Calculated properties

Ge5Se4S (space group Pnma) by r2SCAN+rVV10 => theoretical min. direct gap 0.39 eV
barium titanium sulfide (space group No. 9) by r2SCANh => theoretical min. direct gap 1.22 eV, calculated density 3.95 g/cc; vs observed: BaTiS3 (hexagonal room-temperature phase, P63cm): band gap 0.3 eV (300 K, scanning tunnelling spectroscopy)
Cs<sub>2</sub>RuH<sub>8</sub> (space group No. 15) by HSE06 => theoretical min. direct gap 4.30 eV
MgB2C6 (space group P21/c) by HSE06 => theoretical min. direct gap 0.54 eV
SrO2 (space group P1) by r2SCANh => theoretical min. direct gap 4.74 eV, calculated density 4.35 g/cc, signed distance to the hull of all other phases (positive above) 249 meV atom⁻¹; vs observed: SrO2 (I4/mmm): density 4.78 g/cm³
Mg<sub>2</sub>P<sub>2</sub>O<sub>6</sub>·10H<sub>2</sub>O (space group No. 2) by HSE06 => theoretical min. direct gap 5.95 eV
Rb<sub>3</sub>Sb<sub>2</sub>Br<sub>9</sub> (space group No. 164) by HSEsol => theoretical min. direct gap 2.30 eV, calculated density 4.02 g/cc, signed distance to the hull of all other phases (positive above) 16 meV atom⁻¹; vs observed: optical gap 2.48 eV
CaGeP2 (space group I-42d) by HSE06 => theoretical min. direct gap 2.28 eV
Zr<sub>3</sub>Pt<sub>4</sub>Sb<sub>4</sub> (space group No. 8) by HSE06 => theoretical min. direct gap 1.22 eV
indium vanadate-V by r²SCAN => theoretical min. direct gap 1.98 eV
NiHf<sub>2</sub>O<sub>5</sub> (space group No. 12) by r2SCAN+U => theoretical min. direct gap 3.44 eV
Si<sub>2</sub>Sb<sub>2</sub>Te (space group No. 36) by r2SCAN+rVV10 => theoretical min. direct gap 0.86 eV
Fe<sub>2</sub>ZrO<sub>4</sub> (space group No. 82) by HSE06 => theoretical min. direct gap 2.19 eV
ordered Zr<sub>0.5</sub>Ti<sub>0.5</sub>O<sub>2</sub> (space group No. 15) by HSE06 => theoretical min. direct gap 4.86 eV, theoretical band-gap energy (incl. SOC) 4.73 eV; vs observed: Zr0.5Ti0.5O2 (alloy, Pbcn): band gap 3.65 eV (diffuse reflectance at room temperature)
half-Heusler TiRhSb by HSE06 => theoretical min. direct gap 2.38 eV
beryllium fluoride (space group No. 230) by r2SCAN0 => theoretical min. direct gap 11.76 eV, calculated density 2.07 g/cc, signed distance to the hull of all other phases (positive above) 10 meV atom⁻¹; vs observed: BeF2 (amorphous): density 1.986 g/cm³ (298 K)
Sr<sub>5</sub>P<sub>2</sub>O<sub>2</sub> (space group No. 139) by r²SCAN => theoretical min. direct gap 1.69 eV
La2CuTiO6 (space group P21/m) by HSE06 => theoretical min. direct gap 3.08 eV, calculated density 6.55 g/cc, signed distance to the hull of all other phases (positive above) 32 meV atom⁻¹
NaAl<sub>5</sub>P<sub>4</sub>Te<sub>2</sub> (space group No. 119) by HSE06 => theoretical min. direct gap 1.52 eV
AgFeSiO<sub>4</sub> (space group No. 82) by r2SCAN+U => theoretical min. direct gap 2.51 eV
ZnNiO2 (space group I41/amd) by HSE06 => theoretical min. direct gap 3.43 eV, calculated density 6.87 g/cc, signed distance to the hull of all other phases (positive above) 70 meV atom⁻¹
Ba<sub>2</sub>PdThO<sub>6</sub> (space group No. 148) by HSE06 => theoretical min. direct gap 3.53 eV
P2S7 (space group P21/c) by HSE06 => theoretical min. direct gap 3.00 eV
SiO2 (space group Pnma) by r²SCAN => theoretical min. direct gap 6.44 eV; vs observed: SiO2 (P42/mnm): optical gap 8.75 eV (single crystal, 290 K, optical absorption threshold)